orthorhombic N<sub>8</sub>Si<sub>5</sub>Sr<sub>2</sub> (Pnma); r2SCAN+rVV10; bulk modulus B 166 GPa
NaLiGd2Mg2Si2O8F4 (I41/acd); r2SCAN; bulk modulus B 119 GPa
monoclinic Br<sub>6</sub>Na<sub>3</sub>Y (P2<sub>1</sub>/c); r2SCAN; bulk modulus B 19 GPa
hexagonal In<sub>3</sub>LaO<sub>9</sub>Y<sub>2</sub> (P6<sub>3</sub>cm); r2SCAN; bulk modulus B 151 GPa
Ir2ZnAl2 (P-3m1); r2SCAN; bulk modulus B 181 GPa
orthorhombic ordered Sr<sub>0.5</sub>Ca<sub>0.5</sub>HfO<sub>3</sub> (Pmn2<sub>1</sub>); r2SCAN+rVV10; bulk modulus B 171 GPa
monoclinic Ni<sub>7</sub>Ti<sub>2</sub> (C2/m); r2SCAN; bulk modulus B 211 GPa
Ta3Ni4Pt2 (Immm); r2SCAN; bulk modulus B 245 GPa
trigonal IrNaSSe (P3m1); r2SCAN+rVV10; bulk modulus B 75 GPa
monoclinic Tb<sub>4</sub>Te<sub>15</sub>Y<sub>6</sub> (C2/m); r2SCAN+D4; bulk modulus B 27 GPa
CdBeS2 (Pna21); r2SCAN+rVV10; bulk modulus B 79 GPa
rhombohedral ClNbS<sub>3</sub>Se<sub>2</sub>W<sub>2</sub> (R3m); r2SCAN+rVV10; bulk modulus B 55 GPa
hexagonal O<sub>3</sub>SbTl (P6<sub>3</sub>22); r2SCAN+rVV10; bulk modulus B 44 GPa
trigonal Cu<sub>3</sub>S<sub>2</sub>Tl (P-3m1); r2SCAN+rVV10; bulk modulus B 26 GPa
NaBaTeF (P4/nmm); r2SCAN; bulk modulus B 35 GPa
orthorhombic O<sub>2</sub>Pd (Pnnm); r2SCAN+rVV10; bulk modulus B 122 GPa
NaTeO3 (P21/c); r2SCAN+rVV10; bulk modulus B 125 GPa
hexagonal KPSn (P6<sub>3</sub>mc); r2SCAN; bulk modulus B 31 GPa
orthorhombic SrB<sub>5</sub>C<sub>2</sub>N<sub>2</sub>H<sub>3</sub> (Cmc2<sub>1</sub>); r2SCAN; bulk modulus B 109 GPa
TaO2F (P4/mbm); r2SCAN; bulk modulus B 126 GPa; vs measured: TaO2F (Pm-3m): bulk modulus 36 GPa
monoclinic Ce<sub>2</sub>O<sub>6</sub>Zr (C2/c); r2SCAN; bulk modulus B 155 GPa
trigonal CNbV (P3m1); r2SCAN; bulk modulus B 228 GPa
tetragonal B<sub>2</sub>LuRh<sub>2</sub> (I4/mmm); r2SCAN; bulk modulus B 153 GPa
α-GeSe; r2SCAN+rVV10; bulk modulus B 29 GPa; vs measured: bulk modulus 37.9 GPa
orthorhombic O<sub>5</sub>Y<sub>2</sub>Zr (Pnma); r2SCAN; bulk modulus B 154 GPa
monoclinic ordered BeGe<sub>0.5</sub>Si<sub>0.5</sub>N<sub>2</sub> (Pc); r2SCAN; bulk modulus B 222 GPa
orthorhombic Gd<sub>2</sub>O<sub>7</sub>Pd<sub>2</sub> (Imma); r2SCAN; bulk modulus B 192 GPa
monoclinic O<sub>11</sub>P<sub>2</sub>W<sub>2</sub> (P2<sub>1</sub>/c); r2SCAN+U; bulk modulus B 83 GPa
monoclinic CuGeO<sub>3</sub> (P2<sub>1</sub>/c); r2SCAN+U; bulk modulus B 181 GPa; vs measured: CuGeO3 (Pmma): bulk modulus 40 GPa
tetragonal GeScSr (I4/mmm); r2SCAN; bulk modulus B 45 GPa
triclinic Cu<sub>3</sub>O<sub>8</sub>Ta<sub>2</sub> (P-1); r2SCAN; bulk modulus B 126 GPa
triclinic Cl<sub>38</sub>FHK<sub>8</sub>PbSn<sub>7</sub>Sr<sub>8</sub> (P1); r2SCAN; bulk modulus B 24 GPa